Calculated properties

Compound, Space group, Theory, K0 [GPa], experiment
Fe4AlSi3, P4/mmm, r2SCAN, 260, -
cubic CsPb2F6, Fm-3m, r2SCAN+rVV10, 57, -
cubic PdTe2, Pa-3, r2SCAN, 76, "PdTe2 (trigonal layered CdI2-type, P-3m1): bulk modulus = 62.9 GPa (powder, 300 K, high-pressure XRD)"
orthorhombic CsNiO2, Pbca, r2SCAN+U, 69, -
tetragonal BaGa2Al2, I4/mmm, r2SCAN, 57, -
orthorhombic CsSnBi, Cmc21, r2SCAN, 10, -
trigonal Ti2SnO6, P321, r2SCAN, 219, -
trigonal MgSb2I2, P-3m1, r2SCAN+rVV10, 19, -
CsNbWO6, Cc, r2SCAN, 102, -
orthorhombic Sc3Rh4Sb3, Imm2, r2SCAN, 138, -
tetragonal SrPbSe2, I41/amd, r2SCAN+rVV10, 50, -
Cu3VO4, Cm, r2SCAN+U, 103, -
tetragonal ScZrPd6, I4mm, r2SCAN, 169, -
triclinic HgGaSi5As3, P1, r2SCAN+rVV10, 81, -
rhombohedral ordered Cs0.75Li0.25SiAsTe, R3m, r2SCAN, 5, -
trigonal TiVW2C4, P-3m1, r2SCAN, 336, -
tetragonal LiAlO2, P-4m2, r2SCAN, 118, -
cubic Sc2Zr2O, Fd-3m, r2SCAN+rVV10, 97, -
Sc2SeS2, Immm, r2SCAN, 61, -
HgS, C2/c, r2SCAN+rVV10, 25, "HgS (cinnabar): bulk modulus = 19.4 GPa (isothermal, powder XRD)"
triclinic LiBe5NOF12, P1, r2SCAN+rVV10, 24, -
orthorhombic TiNb5SnTe, Fmmm, r2SCAN+rVV10, 171, -
tetragonal Sm5Ir2O12, I41/a, r2SCAN, 165, -
tetragonal MnAlSi, P4/nmm, r2SCAN+rVV10, 189, -